First-principles data

formula; space group; case; lab value; method; calculated band gap E_g [eV]
MnAg₁₈N₆Se₅O₁₈; P1; -; -; DFT (r2SCAN); 0.0
VZn₂N₃; Cmc2₁; -; VZn2N3 (alloy, P63mc): band gap 2.15 eV (film, optical transmittance edge); DFT (r2SCAN); 1.5
strontium tungstate; P2₁/c; -; -; hybrid DFT (HSE06); 5.4
Ge2N3H; Cmc21; -; -; hybrid DFT (HSE06); 4.6
InCd₂₄Hg₇Se₃₂; P4̄3m; -; -; r²SCAN+rVV10; 0.0
Sr₃Mg₈CdP₈O₃₂; P3̄; no spin; -; PBE0; 7.2
ordered Cd₀.₂₅Zn₀.₇₅S; I4̄2m; -; Cd0.25Zn0.75S (alloy, P63mc): band gap 3.2 eV (film, optical absorption); hybrid DFT (HSE06); 3.0
aluminum selenide; Cc; -; band gap 3.1 eV (α, monoclinic); DD-r²SCANH with spin-orbit coupling; 3.6
olivine-type lithium zinc iodide; -; -; -; G0W0 with spin-orbit coupling; 5.0
La4Ru; I41/amd; -; -; DFT (PBEsol); 0.0
HgLi₂SiSe₄; I4̄2m; -; -; r²SCAN+rVV10; 1.6
double perovskite barium indium niobate; -; -; -; hybrid DFT (HSE06); 5.2
Nb₄Ti₃Ba₈O₂₄; P3m1; -; -; hybrid DFT (HSE06); 3.6
InKSb; P6₃/mmc; no spin; -; r²SCAN+rVV10; 0.0
Hf₇As₄; C2/m; -; -; DFT (r2SCAN); 0.0
MgNa₂Br₄; Cmmm; -; -; r²SCAN+rVV10; 5.0
LiAsSe₂; Cc; -; band gap 1.11 eV (powder); r²SCAN+rVV10; 0.8
Zn3WN4; Pmn21; -; band gap 4.0 eV (powder, diffuse reflectance); hybrid DFT (HSE06); 3.9
1T-tin diselenide; -; -; band gap 1.0 eV; rev-vdW-DF2; 0.3
LiPN₂; I4̄2d; -; -; hybrid DFT (HSE06); 5.1
zinc thiogallate; P4̄2m; -; -; hybrid DFT (HSE06); 3.2
magnesium oxide; -; -; band gap 7.8 eV (rock-salt, approximate); hybrid DFT (HSE06); 6.5
Bi2ZnO5; Pbca; -; -; hybrid DFT (HSE06); 1.4
CdAs2; P43212; -; CdAs2 (tetragonal, I4122): band gap 1.0 eV; hybrid DFT (HSE06); 1.5
Cd2In2O5; Ima2; -; -; hybrid DFT (HSE06); 1.3
Bi₃Y₁₂PO₂₈; C2/m; -; -; r²SCANh; 2.7
ZrHf₂N₄; I4̄2d; -; -; hybrid DFT (HSE06); 1.8
Be₂Ge₂As₃P; C2; -; -; DD-r²SCANH with spin-orbit coupling; 1.3
La12VSb3O28; C2/m; no spin; -; r²SCANh; 3.1
ordered MoSe₀.₅S₁.₅; P3m1; -; MoSe0.5S1.5 (alloy, P63/mmc): optical gap 1.79 eV (1 layer, photoluminescence); hybrid DFT (HSE06); 1.2
Aurivillius-phase W₂Bi₂O₉; Pbcn; -; W2Bi2O9 (aurivillius-like): band gap 3.0 eV; DFT (r2SCAN); 2.8
ZrCaGeO₅; P1̄; -; -; evGW0; 6.8